MACE-MPA-0+D3(BJ) (machine-learned potential) predicts that InAlGa2Se6 (Cm) has a volume of 23.5 Å³ per atom.
HSE06 hybrid DFT predicts that RbCu2VS4 (Ama2) has an a-axis lattice constant of 7.530 angstrom, a b-axis lattice constant of 18.60 angstrom, a c-axis lattice parameter of 5.444 angstrom, a theoretical density of 3.412 g/cm3, a mean nearest-neighbor separation of 2.355 angstrom and a Rb–neighbour distance averaged over the 19 closest atoms of 3.948 angstrom. In experiments on it, a = 7.382, b = 18.187, c = 5.413 Å (293 K, diffraction, on the paper's own axes).
DFT (PBEsol) predicts that GaVO4 (gallium vanadate) (P2/c) (at the lattice parameters of GaTaO4) (remark: without LO-TO splitting) has an ω_max(Γ) of 731 cm-1.
GW (G₀W₀@r2SCAN) gives Ba3Ti2O7 (I4/mmm) a calculated smallest direct gap of 3.607 eV.
DFT (PBEsol) predicts that YZrCu2In2 (P-6m2) has an electronic DOS in a window of about ±0.2 eV centered on the Fermi energy of 0.806 states/eV per atom, a G_Hill of 44.49 GPa, a Young's modulus E in the Hill approximation of 115.0 GPa, an elastic stiffness coefficient c11 of 162.8 GPa, an elastic stiffness coefficient c12 of 76.56 GPa and an elastic stiffness coefficient c13 of 66.90 GPa.
PBEsol+D3(BJ) gives orthorhombic mercury(II) oxide (biaxially strained by +2% in the (001) plane) (remark: doubtful: it relaxed to a cell whose proportions differ from the given one's by over 8%; without LO-TO splitting) an ω_max(Γ) of 474 cm-1.
DD-r2SCANH gives CsNaPH (P3m1) a calculated E_gap of 2.51 eV.
PET-OMat-S (machine-learned potential) gives Sr2PbS3 (P-3m1) an elastic stiffness coefficient c44 of 39.28 GPa, a Poisson's ratio (Voigt–Reuss–Hill average) of 0.241, a longitudinal acoustic velocity (polycrystalline average) of 4.322 km/s, an aggregate shear-wave velocity VS of 2.525 km/s and a θD from elastic constants of 275.5 K.